DFT results

lead tin sulfide (Pb₂SnS₃) [No. 38], ε = -1.5% along [001], all other strain components zero; HSE06 hybrid DFT; calculated energy gap: 1.22 eV
C₄H₃F₂N [No. 61], under 1 GPa; r2SCAN+D3(BJ); mean atomic volume: 9.4 Å³/atom; vs lab value: C4H3F2N (Pbca) at ambient pressure: volume = 10.40 Å³/atom (120 K, diffraction)
Hf2Se3 [R-3]; r2SCAN meta-GGA; mean atomic volume: 22.8 Å³/atom
FePt₂Ni intermetallic [No. 123]; EAM (force field); mean atomic volume: 12.7 Å³/atom
In3Ga4P3Sb4 [R3m], +1.5% uniaxial strain along [0001]; BEEF-vdW; mean atomic volume: 29.3 Å³/atom
ordered Mg₀.₂Cd₀.₈O [No. 87], under uniaxial strain of -2% in the [100] direction; DFT (PBEsol); mean atomic volume: 12.3 Å³/atom
ordered LaP₀.₈As₀.₂ [No. 71]; r2SCAN meta-GGA; mean atomic volume: 28.3 Å³/atom
zirconium titanium nitride (Zr₃TiN) [No. 221]; DFT (PBEsol); mean atomic volume: 17.6 Å³/atom
IrCo₅Ni intermetallic [No. 107]; HSE06 hybrid DFT; calculated energy gap: 0.00 eV
cobalt palladium silicide (CoPdSi₄) [No. 123]; LAK; density of electronic states g(E) within roughly 0.2 eV on either side of the Fermi level: 0.216 states/eV per atom
LaAlSe2 [Cm]; PET-OMat-S (machine-learned potential); mean atomic volume: 25.2 Å³/atom
titanium nickel germanide (TiNiGe) [No. 189], under 20 GPa; HSE06 hybrid DFT; calculated energy gap: 0.00 eV
rhombohedral CrCl₃; HSE06 hybrid DFT; largest local magnetic moment (spin contribution): 2.965 μ_B; vs lab value: ordered moment = 2.86 μB (for Cr, at 5.5 K, by neutron diffraction, on a single crystal)
gold silver antimonide (Au₂AgSb) [No. 123]; PET-MAD-S 1.6 (machine-learned potential); bulk modulus B_0: 93 GPa
fergusonite LaNbO₄, applied [100]–[010] shear of +2.25%; DFT (PBEsol); E(ε) − E(0): 0.987 meV per atom; shear stress component: 1.029 GPa
ordered GaP₀.₄As₀.₄Sb₀.₂ [No. 5]; GFN1-xTB (tight binding) (remark: without LO-TO splitting); maximum zone-center phonon frequency (no LO-TO splitting): 314 1/cm
CsGeTaS₅ [No. 2]; SOGGA11; calculated minimum direct band gap: 1.265 eV
Cd₃SeTe₂ [No. 164], lattice parameters set to Sn₃SeTe₂ values; r2SCAN-L; calculated energy gap: 0.00 eV
chalcopyrite AgAlSe₂, under uniaxial strain of -1.6% in the [110] direction; r2SCAN meta-GGA; mean atomic volume: 24.5 Å³/atom; vs lab value: unstrained AgAlSe2 (I-42d): volume = 23.83 Å³/atom (diffraction)
ordered Ba₀.₅Sr₀.₅O [No. 187], under uniaxial strain of -1% in the [11-20] direction; HSE06@PBE; calculated energy gap: 4.29 eV
lithium copper silver chloride (LiCuAg₂Cl₄) [No. 38]; DFT-LDA (remark: doubtful: it includes the strain energy of another functional's geometry); configurational energy (I-42m ordering taken as zero): 0.405 meV per atom
Ir₃Co intermetallic [No. 139], under uniaxial strain of -1% in the [001] direction; DFT (PBEsol); unit cell dimension a: 3.759 Å; cell length c: 7.442 Å; volumetric mass density: 20.07 g/cc; mean NN distance: 2.645 Å; min. Co–1NN distance: 2.645 Å; longest Co–neighbour distance in the first coordination sphere: 2.658 Å
W₆NiGa intermetallic [No. 200]; BEEF-vdW; mean atomic volume: 15.3 Å³/atom
MgPdGa intermetallic [No. 107]; RPA@r2SCAN (remark: doubtful: it includes the strain energy of another functional's geometry); enthalpy of formation: -0.58 eV/atom
Mn₅Zn intermetallic [No. 65], lattice parameters set to Mn₅Al values; DFT (PBEsol); mean NN distance: 2.364 Å; mean Zn-site bond distance (CN = 14): 2.616 Å
In2PAs [P-3m1], P-3m1 order with 12% unlike pairs; DFT-LDA; density of electronic states g(E) within roughly 0.4 eV on either side of the Fermi level: 0.418 states/eV per atom
chromium gallium phosphide (Cr₆GaP) [No. 200]; SevenNet-l3i5 (machine-learned potential); longitudinal acoustic velocity (polycrystalline average): 6.989 km/s; speed of sound (shear waves, polycrystal): 3.067 km/s; Debye temperature from elastic constants: 455.9 K
NaLiRaSnTe₄ [No. 82]; HSE06 hybrid DFT; volumetric mass density: 5.073 g/cc; mean NN distance: 2.925 Å; unit cell dimension a: 7.975 Å; cell length c: 9.109 Å; mean Te-site bond distance (CN = 3): 2.892 Å
C₂₀H₁₇ClN₂O₄ [No. 1], under 1.5 GPa; HSE06+D3(BJ); m_e*: 5.35 m₀
As₂S₂Te [No. 160]; optPBE-vdW; m_e*: 0.18 m₀
ordered Cd₀.₈₇₅Zn₀.₁₂₅S₀.₇₅Se₀.₂₅ [No. 156]; TPSS (remark: doubtful: it includes the strain energy of another functional's geometry); enthalpy of formation: -0.62 eV/atom
Ag₂CuSiO₄ [No. 82]; SCAN; density of electronic states g(E) within roughly 0.2 eV on either side of the Fermi level: 0.575 states/eV per atom; spin polarisation near the Fermi level: -99.33 %; largest local magnetic moment (spin contribution): 0.579 μ_B